[r²SCAN+D3(BJ)-ATM] CaTi2O4-type magnesium aluminium oxide, under uniaxial strain of +1% in the [001] direction: volume per atom = 8.5 Å3/atom; vs experimental value: unstrained MgAl2O4 (Fd-3m): volume 9.87 Å³/atom (diffraction)
[SCAN] ordered Si0.5Ge0.5 in #115 (remark: doubtful: it includes the strain energy of another functional's geometry): enthalpy of formation = 0.01 eV per atom
[HISS] CaSn2 in #63: calculated band gap Eg = 0.00 eV
[r²SCAN+SOC] thallous chloroplatinate in #225: volume per atom = 26.4 Å3/atom; vs experimental value: volume 25.79 Å³/atom (diffraction)
[PBEsol] CuHfP2 in #129: volume per atom = 14.4 Å3/atom
[r²SCAN+D3(BJ)-ATM] CaCdZnS3 in #8: static k value = 7.9
[r²SCAN+SOC] MnAl2 in #123: DOS near EF (about ±0.4 eV) = 0.482 states/eV per atom, largest atomic spin magnetic moment = 2.267 μB, magnitude of the largest atomic orbital magnetic moment = 0.005 μB
[HSE06] KBaTi2O6 in #25 (remark: doubtful: it includes the strain energy of another functional's geometry): enthalpy of formation = -2.74 eV per atom
[PBEsol] strontium aluminum tantalate in #87: density = 6.787 g/cm³, average nearest-neighbour interatomic distance = 2.075 Å, a-axis length = 5.493 Å, c-axis length = 7.771 Å, mean distance between the tantalum site and the 6 closest atoms = 1.977 Å
[PBEsol] SrZn2GaGe in #107: lowest optical phonon frequency at Γ (imaginary shown as negative) = 63.41 cm-1, ab-plane electron-phonon resistivity at 300 K = 14.49 μΩ cm, phonon-induced electrical resistivity in the c direction at 300 K = 28.56 μΩ cm, total EPC strength λ = 0.394, average distance an electron travels between collisions at 300 K = 11.57 nm
[r2SCAN] Be2Zn3Se4Te in #160, under biaxial strain of -1% in the (11-20) plane: strain energy = 1.845 meV atom⁻¹, mean in-plane stress σ∥ (positive = tensile) = -1.380 GPa
[PBEsol] Gd2AsN in #123: DOS near EF (about ±0.2 eV) = 0.083 states/eV per atom, spin polarisation near the Fermi level = 29.61 %, VRH shear modulus G = 70.30 GPa, E_VRH = 170.7 GPa, C11 = 190.2 GPa, C12 = 72.60 GPa
[AM05] L21 MnCo2Al: magnetization M = 1.00 μB per atom; vs experimental value: saturation moment per atom 1 μB
[DD-RSH-CAM] NaCd2AlS4 in I-42m: calculated minimum vertical band gap = 3.844 eV
[LDA+SOC] Lu3AsS2 in P-3m1: DOS near EF (about ±0.2 eV) = 0.359 states/eV per atom
[LDA] Zn3S2Se in #44: enthalpy of formation = -0.85 eV per atom
[TM] AgAuZnCl4 in #82 (remark: doubtful: it relaxed to a cell whose proportions differ from the given one's by over 8%): conduction-band effective mass = 0.33 m_0
[r2SCAN] BaHfP2O8 in #164: conduction-band effective mass = 0.75 m_0
[MACE-MPA-0 (machine-learned potential)] CoAlSi in #11: volume per atom = 13.7 Å3/atom
[HSE06+BSE] CaB2SiO6 in R-3, +2% biaxial strain in the (11-20) plane, other dimensions held: exciton binding energy (lowest direct state) = 1.402 eV, first bright exciton energy EX = 6.847 eV, refractive index n at 589 nm with electron-hole interaction = 1.781
[PBEsol] SrPbHf2S2O4 in #8: enthalpy of formation = -2.46 eV per atom
[PBEsol] PdSnF6 in #148, under biaxial strain of -0.75% in the (0001) plane: lowest optical phonon frequency at Γ (imaginary shown as negative) = 57.34 cm-1
[HSE06] YMnRuGe2 in #22: DOS near EF (about ±0.4 eV) = 0.314 states/eV per atom, spin polarisation near the Fermi level = -0.58 %, largest atomic spin magnetic moment = 3.923 μB
[r2SCAN] Hf2MoRu in #123: enthalpy of formation = -0.41 eV per atom